[r2SCAN] SiS2-type BeCl2: cohesion energy = 3.75 eV per atom [experimental value: BeCl2 (phase not stated): cohesive energy 245.4 kcal/mol (298 K)]
[PBEsol] PtMn (P4/mmm) (remark: in its own antiferromagnetic order): net spin moment = 0.00 Bohr magnetons per atom
[BLYP] antifluorite Mg2Ge: a-axis lattice constant = 6.471 Å [experimental value: a = 6.38 Å (antifluorite, 298 K)]
[revTPSS] Ba3Er2P4S16 (Pbcn): a-axis lattice constant = 19.175 Å, cell parameter along the b axis = 10.318 Å, c = 12.638 Å [experimental value: a = 19.078, b = 10.241, c = 12.568 Å (293 K, diffraction, on the paper's own axes)]
[BLYP] RbTiO(PO4) (Pna21): rigidity modulus μ of the isotropic aggregate = 44.1 GPa, tensile modulus (isotropic) = 110 GPa, isotropic Poisson's ratio = 0.249, elastic tensor component C11 = 129 GPa, elastic tensor component C12 = 39.9 GPa, elastic tensor component C13 = 42.9 GPa
[PBE+D3] tetragonal MoBaO4: optical dielectric constant = 3.56
[HSE06+D3] orthorhombic FeTmO3 (remark: 4f levels left out): calculated E_g^dir = 3.65 eV
[r2SCAN+D4] scacchite (MnCl2) (R-3m) (remark: in its own antiferromagnetic order): net spin moment = 0.00 Bohr magnetons per atom
[OFR2] PdErSb (F-43m) (remark: 4f levels left out): calculated band-gap energy = 0.28 eV [experimental value: band gap 0.28 eV (polycrystal, Arrhenius slope of high-temperature resistivity)]
[r2SCAN] tetragonal NaBH4 (P42/nmc): a-axis lattice constant = 4.294 Å, c = 5.802 Å [experimental value: a = 4.354, c = 5.907 Å (tetragonal, 78 K, body-centred cell, X-ray diffraction)]
[vdW-DF2] C14 Mn2Ti: a-axis lattice constant = 4.807 Å, c = 7.959 Å [experimental value: a = 4.831, c = 7.939 Å (MgZn2 type, X-ray diffraction)]
[rev-vdW-DF2] PdMn (Pm-3m): site-resolved spin magnetic moment of Mn = 3.70 μ_B [experimental value: PdMn (P4/mmm): ordered moment 4.4 μB (for Mn, neutron diffraction)]
[HSE06] NaCl-type CsF: static dielectric constant = 10.2 [experimental value: static permittivity 8.08 (293 K)]
[r2SCAN] YbB6 (Pm-3m): net spin moment = 0.00 Bohr magnetons per atom
[r2SCAN+D3] α-Ta2C (P-3m1): enthalpy of formation = -0.71 eV per atom [experimental value: formation enthalpy -200 kJ/mol (give or take 0.033, derived from data at 1,740 to 1,900 K, at 298 K, from equilibrium pressures of CO)]
[HSE06] V4KO10 (Cmcm): site-resolved spin magnetic moment of V = 0.39 μ_B
[LDA] CaF2-type CoSi2: enthalpy of formation = -0.62 eV per atom [experimental value: formation enthalpy -102.93 kJ/mol]
[rev-vdW-DF2] C1b SnPtMn: site-resolved spin magnetic moment of Mn = 3.67 μ_B [experimental value: ordered moment 3.52 μB (cubic half-Heusler, for Mn, 2 K, powder neutron diffraction)]
[HSE06] ThSi2-type BaGe2 (I41/amd): enthalpy of formation = -0.51 eV per atom
[BEEF-vdW] rock-salt LaS: Γ-point TO mode frequency = 248 1/cm
[PBE0] OsTe2 (Pa-3): cell volume per atom = 21.8 A^3/atom [experimental value: volume 21.81 Å³/atom (diffraction)]
[optB88-vdW] LiZnN (F-43m): a-axis lattice constant = 4.907 Å [experimental value: a = 4.877 Å (C1_b, ordered)]
[vdW-DF-cx] NaCl-type GdN: cell volume per atom = 15.1 A^3/atom [experimental value: volume 15.62 Å³/atom (diffraction)]
[PET-OMATPES (a learned potential that was trained on r2SCAN), at its own relaxed structure and not DFT's] cubic CrN: cell volume per atom = 9.2 A^3/atom [experimental value: volume 8.92 Å³/atom (diffraction)]